DFT results

[PET-OMat-S (machine-learned potential)] PtSi (P6_3mc) (remark: doubtful: it relaxed to a cell whose proportions differ from the given one's by over 8%): average volume per atom = 19.0 A^3/atom; vs experimental value: PtSi (Pnma): volume = 14.79 Å³/atom (diffraction)
[r2SCAN meta-GGA] WMo2N3 (P6_3/mmc), pressurized to 5 GPa: unit cell dimension a = 2.836 Å, cell parameter along the c axis = 17.09 Å, theoretical density = 11.66 g cm⁻³, ⟨dNN⟩ = 2.163 Å, distance from nitrogen to the closest atom in its first coordination shell = 2.162 Å, d_max from N to its first coordination shell = 2.185 Å
[DFT (PBE)] Cu3CoNi2P3 (Amm2): unit cell dimension a = 3.527 Å, lattice constant b = 10.25 Å, cell parameter along the c axis = 5.912 Å, theoretical density = 7.142 g cm⁻³, ⟨dNN⟩ = 2.297 Å, distance from phosphorus to the closest atom in its first coordination shell = 2.206 Å
[PET-MAD-S 1.6 (machine-learned potential)] BePbCTe (I212121): average volume per atom = 24.1 A^3/atom
[DFT (PBE)] Li2MnF6 (P-31m) (remark: doubtful: it includes the strain energy of another functional's geometry): total energy with respect to the P-3m1 structure = -3.75 meV atom⁻¹
[TPSS] ZrTi2N3 (C2/m), -1.2% biaxial strain in the (010) plane: theoretical energy band gap = 0.00 eV
[PET-MAD-S 1.6 (machine-learned potential)] Hf4Zr3C3N4 (I4mm): G_VRH = 153.9 GPa, modulus of elasticity (Hill average) = 372.7 GPa, stiffness matrix element C11 = 407.9 GPa, stiffness matrix element C12 = 169.1 GPa, stiffness matrix element C13 = 71.18 GPa, stiffness matrix element C33 = 492.2 GPa
[DFT (PBEsol)] PbCl2, sheet, +1% uniaxial strain along a shortest lattice vector, other dimensions held: ⟨dNN⟩ = 2.894 Å, separation of the outermost nuclei along the surface normal = 2.965 Å, distance from chlorine to the closest atom in its first coordination shell = 2.894 Å, d_max from Cl to its first coordination shell = 2.898 Å